* Zr3La4O12 [R-3, rhombohedral], +0.5% isotropic strain within the (0001) plane: SCAN conduction-band effective mass 1.79 m₀
* rhombohedral chromium(III) chloride, [11-20] axis strained uniaxially by -1.5%: r²SCAN+rVV10 largest local spin magnetic moment μ_spin 2.693 Bohr magnetons, energy difference ΔE with respect to the unstrained lattice 1.090 meV atom⁻¹, uniaxial stress (+ tensile, − compressive) -1.067 GPa; vs experiment: CrCl3 (R-3): ordered moment = 2.86 μB (for Cr, at 5.5 K, by neutron diffraction, on a single crystal)
* strontium gallium tantalate [Fm-3m, cubic]: GGA-PBEsol (remark: doubtful) harmonic average of the effective mass of holes over crystal directions 1.165 m₀
* Ga2CS [P3m1, trigonal], biaxially strained by +3% in the (0001) plane, cell otherwise fixed: PET-OMAD-S (machine-learned potential) lowest q = 0 optical phonon frequency ν_opt (minus sign if imaginary) 102.9 cm⁻¹
* RuMoN2 [P-3m1]: GGA-PBE E_f 0.1 eV per atom
* selenium [Pm-3m, cubic], +2.4% isotropic strain within the (001) plane: GGA-PBEsol cell volume per atom 22 Å^3/atom; vs experiment: unstrained Se (P21/c): volume = 29.25 Å³/atom (150 K, diffraction)
* ZnMgNBr [R3m, rhombohedral]: PBE+D3(BJ) harmonic average of the effective mass of holes over crystal directions 0.664 m₀
* HfSi3C4 [P3m1, trigonal]: PET-OMat-S (machine-learned potential) cell volume per atom 12 Å^3/atom
* HfWCN [P4/mmm, tetragonal]: optB88-vdW lowest q = 0 optical phonon frequency ν_opt (minus sign if imaginary) 93.50 cm⁻¹
* Hf8C3N3 [C2/m, monoclinic], +2% isotropic strain within the (001) plane: LAK DOS within ~0.4 eV of EF 0.399 states/eV per atom
* W2NbCN2 [P3m1, trigonal]: SevenNet-0 (machine-learned potential) elastic stiffness coefficient c44 50.84 GPa, ν_VRH 0.360, longitudinal wave velocity of the polycrystalline aggregate 5.800 km/s, S-wave velocity of the polycrystalline material 2.711 km/s, θD from the mean sound velocity 411.6 K
* ZnSnO2 [P4mm, tetragonal]: HSE03 computed electronic band gap 2.2 eV
* AlB3P4 [P-43m]: GGA-PBE computed electronic band gap 1.0 eV
* Cd2SSe [R-3m, rhombohedral], -1.6% isotropic strain within the (0001) plane: PET-OMat-S (machine-learned potential) cell volume per atom 22 Å^3/atom
* zinc-blende cadmium selenide: GGA-PBE crystal density 5.375 g/cm^3, average nearest-neighbor distance ⟨dNN⟩ 2.678 Å, unit cell dimension a 6.184 Å, ⟨dNN⟩ (Se site, 4-fold coordination) 2.678 Å; vs experiment: density = 5.66 g/cm³ (zinc blende), a = 6.06 Å (zincblende, 300 K)
* Zn6B2C3O3 [Pmm2, orthorhombic], at p = 3 GPa: GGA-PBE cell volume per atom 11 Å^3/atom